Rb₂PdTe (space group Cmcm) / HSE06 / calculated band-gap energy 1.7 eV
SbAsTe2Se (space group R3m) / HSE06 / calculated band-gap energy 0.7 eV
RbAgS (space group P6̄m2) / r2SCAN+rVV10 / calculated band-gap energy 0.7 eV
NaAg₂AlF₆ (space group Fm3̄m) / HSE06 / calculated band-gap energy 4.4 eV
LaAgNb₂O₇ (space group I4̄m2) / r2SCAN / calculated band-gap energy 1.5 eV
K2Au4S3 (space group I-42m) / HSE06 / calculated band-gap energy 3.3 eV
double perovskite Ba₂MgTeO₆ / DD-r2SCANH with spin-orbit coupling / calculated band-gap energy 5.5 eV
GdCl3 (space group P63/m) / HSE06 / calculated band-gap energy 5.3 eV
MnFeO3 (space group Pnma) / r2SCAN+rVV10 / calculated band-gap energy 0.8 eV
MnCoAlB₂ (space group Cmcm) / r2SCAN / calculated band-gap energy 0.0 eV
Lu₂CdSnO₆ (space group Pm) / r2SCANh / calculated band-gap energy 3.0 eV
GeO2 (space group Pnnm) / r2SCAN+rVV10 / calculated band-gap energy 3.4 eV [experimental value: GeO2 (rutile, P42/mnm): band gap = 4.6 eV (single crystal, spectroscopic ellipsometry)]
RbIF₄ (space group I4/mcm) / HSE06 / calculated band-gap energy 4.5 eV
CsBaBiO₄ (space group I4mm) / r2SCANh / calculated band-gap energy 2.4 eV
BeAl₂S₄ (space group I4̄2m) / HSE06 / calculated band-gap energy 4.0 eV
Ca₂YSbO₆ (space group P2₁/c) / HSE06 / calculated band-gap energy 5.8 eV
AgF3 (space group C2/c) / r2SCAN / calculated band-gap energy 0.1 eV
Cs₂TeI₄Br₂ (space group I4/mmm) / HSE06 / calculated band-gap energy 1.9 eV
RbBa₂Ta₃O₁₀ (space group P4/mmm) / HSE06 / calculated band-gap energy 3.4 eV
KBi (space group P21/c) / r2SCAN+rVV10 / calculated band-gap energy 0.6 eV
α-tin(II) sulfide (space group Pnma) / HSE06 / calculated band-gap energy 0.6 eV [experimental value: band gap = 1.06 eV (single crystal, XPS and inverse photoemission)]
Cs₂BaI₄ (space group Cc) / HSE06 / calculated band-gap energy 4.8 eV
TlFeO(OH)₃ (space group P1) / r2SCAN+U+rVV10 / calculated band-gap energy 2.0 eV
RbTlIn₂S₄ (space group P4/mcc) / HSE06 / calculated band-gap energy 2.8 eV
TlHgBr3 (space group Pnma) / HSE06 / calculated band-gap energy 2.0 eV
CeIrPtB (space group P3212) / PBE / calculated band-gap energy 0.0 eV
Ta₅Ni₁₃Se₂ (space group Immm), spin polarisation off / r2SCAN+rVV10 / calculated band-gap energy 0.0 eV
K2PtCl4 (space group P4/mmm) / HSE06 / calculated band-gap energy 3.4 eV
LiHoO₂ (space group I4₁/amd) / optB86b-vdW (remark: 4f levels left out) / calculated band-gap energy 4.4 eV
K₂SrP₄O₁₂ (space group I4̄) / DD-r2SCANH with spin-orbit coupling / calculated band-gap energy 10.4 eV
FeSnS₃ (space group Cc) / HSE06 / calculated band-gap energy 1.1 eV
SiClF3 (space group R3m) / DD-RSH-CAM / calculated band-gap energy 12.2 eV